Al4P2AsSb (P3m1) / PET-OMat-S (machine-learned potential) / lowest optical-branch frequency at the BZ center (negative for an imaginary mode) 50.95 cm-1
K2LaYO4 (P2/m) / SevenNet-0 (machine-learned potential) / bulk modulus 72 GPa
SnSi7C2Ge6 (Imm2) / DFT-PBEsol / average DOS within approximately ±0.4 eV of the Fermi level 0.228 states/eV per atom
CdZn3Hg2S5Se (Cm), +3.6% biaxial strain in the (001) plane, other dimensions held / DFT (r2SCAN) (remark: without LO-TO splitting) / maximum zone-center phonon frequency (no LO-TO splitting) 292 cm-1
Mg4ZnS5 (R3m) / DFT (r2SCAN) (remark: without LO-TO splitting) / maximum zone-center phonon frequency (no LO-TO splitting) 419 cm-1
Ca2NBr (R3m) / DFT-PBEsol / static k value 13.3
In6NP2As3 (P3m1), -2% equibiaxial strain in (0001) / DFT (r2SCAN) / a 4.065 Å / length of lattice vector c 20.62 Å / density 5.569 g/cm3 / mean distance to the closest neighbouring atom 2.469 Å / d_min(In–first shell) 2.167 Å / maximum first-shell In–neighbour separation r_max 2.627 Å
Ca4Cu4SbAs3 (I4mm) / DFT (r2SCAN) / a 5.994 Å / length of lattice vector c 13.57 Å / density 5.184 g/cm3 / mean distance to the closest neighbouring atom 2.720 Å / d_min(Ca–first shell) 2.902 Å / maximum first-shell Ca–neighbour separation r_max 3.424 Å
NaAgTe (P4/nmm) / BEEF-vdW / CBM effective mass 0.09 m_0
FeCo2Pd (P4mm) / EAM (force field) / lowest optical-branch frequency at the BZ center (negative for an imaginary mode) 122.4 cm-1
In5GaN5As (P3m1) / hybrid DFT (HSE06) / calculated bandgap energy 0.00 eV
B2 LuZn / DFT-PBEsol / atomic volume 20.2 Å³/atom [expt.: volume 21.27 Å³/atom (diffraction)]